First-principles data

Crystal & Space group & Case & Theory & Remark & Result & expt. \\
\hline
alpha-quartz GeO$_{2}$ & P3$_{1}$21, #152 & +1.5% [11-20] uniaxial strain & mBJ & - & theoretical minimum direct band gap 5.706 eV & unstrained GeO2 (hexagonal, quartz type, P3121): band gap 6.6 eV \\
ordered Ge$_{0.25}$Si$_{0.75}$ & C2, #5 & under biaxial strain of -4.5% in the (001) plane, other dimensions fixed & DFT-PBEsol & - & total energy per atom referenced to zero strain 57.27 meV atom⁻¹; average in-plane stress (σ$_{xx}$ + σ$_{yy}$)/2 (tensile > 0) -10.01 GPa & - \\
FeCoPtNi & Pmmm, #47 & pressurized to 6 GPa & DFT-r2SCAN & - & magnetic moment per atom 1.53 μ_B/atom & FeCoPtNi (alloy, Fm-3m) at ambient pressure: saturation moment per atom 1.452 μB (50 K, isothermal magnetization) \\
SnSi$_{2}$Ge$_{3}$ & P3m1, #156 & +1% equibiaxial strain in (0001) & r2SCAN+rVV10 & - & electronic density of states near the Fermi level (within about 0.2 eV) 0.021 states/eV per atom & - \\
ordered GaAs$_{0.75}$P$_{0.25}$ & Cm, #8 & -1% equibiaxial strain in (001) & DFT (LDA) & - & hole eff. mass (directional harmonic avg.) 0.136 m0; total energy per atom referenced to zero strain 2.069 meV atom⁻¹; average in-plane stress (σ$_{xx}$ + σ$_{yy}$)/2 (tensile > 0) -1.552 GPa & - \\
CdI2-type SnSe$_{2}$ & - & - & DFT (LDA) & - & volume 25.2 Å^3/atom & volume 25.73 Å³/atom (diffraction) \\
Ga$_{2}$NP & P-6m2, #187 & - & PBE+D3(BJ) & - & theoretical E$_{g}$ 0.00 eV & - \\
BaTiO$_{3}$ & Amm2, #38 & +1.5% strain along [001], no Poisson relaxation & DFT (LDA) & - & total energy per atom referenced to zero strain 2.244 meV atom⁻¹; σ$_{uniaxial}$ (tensile > 0) 3.755 GPa & - \\
ScGe$_{2}$InTe$_{5}$ & P3m1, #156 & - & rVV10 & without LO-TO splitting & highest Γ-point phonon frequency 217 1/cm & - \\
MoReS$_{3}$Se & P3m1, #156 & - & DFT (LDA) & - & electronic density of states near the Fermi level (within about 0.4 eV) 0.444 states/eV per atom; maximum local spin moment 0.000 μB & - \\
LiIrAl$_{2}$ & Fm-3m, #225 & constrained to the LiIrGa$_{2}$ lattice & DFT-PBE & without LO-TO splitting & highest Γ-point phonon frequency 422 1/cm & - \\
Zr$_{3}$Nb$_{2}$WN$_{6}$ & Cmmm, #65 & - & DFT-PBE & doubtful: it includes the strain energy of another functional's geometry & formation energy -1.15 eV per atom & - \\